4H-germanium, (11-20) biaxial strain, ε = +2.4% by Tersoff (force field) → volume 23 Å³/atom [expt.: unstrained Ge (Fd-3m): volume 22.63 Å³/atom (diffraction)]
tetragonal Hg2OTe [I-42d, #122] by DFT (r2SCAN) → formation energy -0.2 eV/atom
hexagonal Zr2BTe [P6_3/mmc, #194] by r2SCAN+SOC → formation energy -0.9 eV/atom
monoclinic ordered MgYCuAs0.5P1.5 [Cm, #8] by DFT (r2SCAN) → volume 19 Å³/atom
RhPb2 [Fm-3m] by PET-OMAD-S (machine-learned potential) → lowest optical phonon at the zone centre (negative if imaginary) 102.3 cm⁻¹
cubic ScPdNi4 [F-43m, #216], +1.5% [110] uniaxial strain by DFT (PBEsol) (remark: without LO-TO splitting) → highest zone-center phonon 375 cm-1
trigonal ordered Cd0.625Hg0.125Zn0.25Se [P3m1, #156] by AM05 (remark: doubtful: the gap is so narrow that the bands may be inverted) → hole mass (harmonic mean over directions) 0.123 m_e
tetragonal Zr2VMoGa2 [P-4m2, #115] by hybrid DFT (HSE06) (remark: without LO-TO splitting) → highest zone-center phonon 272 cm-1
tetragonal Al3PSb2 [I-4m2, #119], (001) biaxial strain, ε = -3% by B3PW91 → computed smallest direct gap 1.842 eV
cubic Na2PtF6 (sodium hexafluoroplatinate(IV)) [Fm-3m, #225] by DFT (PBEsol) (remark: without LO-TO splitting) → highest zone-center phonon 598 cm-1
monoclinic Hg2MgZn3S6 [Cm, #8] by DFT (PBEsol) → formation energy -0.7 eV/atom
orthorhombic HfV2C2 [Immm, #71] by DFT (r2SCAN) → volume 12 Å³/atom